At the r2SCAN+rVV10 level, KSr₅Cr₈P₈ (No. 38) shows a V/N of 22 Å3/atom. As measured, SiC (R3m) has a volume of 10.33 Å³/atom (diffraction). According to r2SCAN, SiC (No. 4) has a V/N of 10 Å3/atom. According to r2SCAN, PbLaRhTiO₆ (No. 7) has a V/N of 12 Å3/atom. At the r2SCAN+rVV10 level, HfTa₂O₃(PO₄)₂F₂ (No. 7) shows a V/N of 15 Å3/atom. According to r2SCAN+rVV10, MgHgSn₂P₂ (No. 164) has a V/N of 22 Å3/atom. According to r2SCAN+rVV10, LiGdAg8Cd2Sn4Se8S8 (C2) has a V/N of 26 Å3/atom. At the r2SCAN level, LiMg₃Ga₃Te₈ (No. 7) shows a V/N of 32 Å3/atom. When InPO4 (Cmcm) is measured, the volume is 11.75 Å³/atom (diffraction). According to HSE06, InPO₄ (No. 62) has a V/N of 13 Å3/atom. According to PBEsol, LaPrHo₂Sb₂Se₂ (No. 139) has a V/N of 28 Å3/atom. According to HSE06, InAl₄N₅ (No. 33) has a V/N of 11 Å3/atom. At the PBEsol level, Ca2Y6Th2Sc2C15 (P2/m) shows a V/N of 16 Å3/atom. According to r2SCAN, LaAu₇Zn₅ (No. 44) has a V/N of 17 Å3/atom. At the r2SCAN+U+rVV10 level, Y₂V₂Si₃O₁₂ (No. 15) shows a V/N of 12 Å3/atom. At the r2SCAN+rVV10 level, SiB39P40 (P-4) shows a V/N of 12 Å3/atom. According to r2SCAN, BaLaGe2 (Pmmn) has a V/N of 30 Å3/atom. At the HSE06 level, NaAgAl₂F₈ (No. 14) shows a V/N of 12 Å3/atom. At the HSE06 level, Zn3WN4 (P63mc) shows a V/N of 12 Å3/atom. At the r2SCAN level, ScHf₇W₄C₁₂ (No. 6) shows a V/N of 12 Å3/atom. At the r2SCAN+rVV10 level, Li3Al3SiTe4Se4 (P2) shows a V/N of 27 Å3/atom. According to r2SCAN+rVV10, Sr₇Al₂Se₉ (No. 149) has a V/N of 31 Å3/atom. According to r2SCAN0, Ca₆ZrO₈ (No. 225) has a V/N of 14 Å3/atom. Experimentally, B (R-3m) has a volume of 7.32 Å³/atom (diffraction). At the r2SCAN level, α-B (No. 166) shows a V/N of 7 Å3/atom. According to r2SCAN+rVV10, Ag10Te (P-3) has a V/N of 19 Å3/atom. According to r2SCAN+U, MnFe2HfSb(PO4)6 (P1) has a V/N of 13 Å3/atom.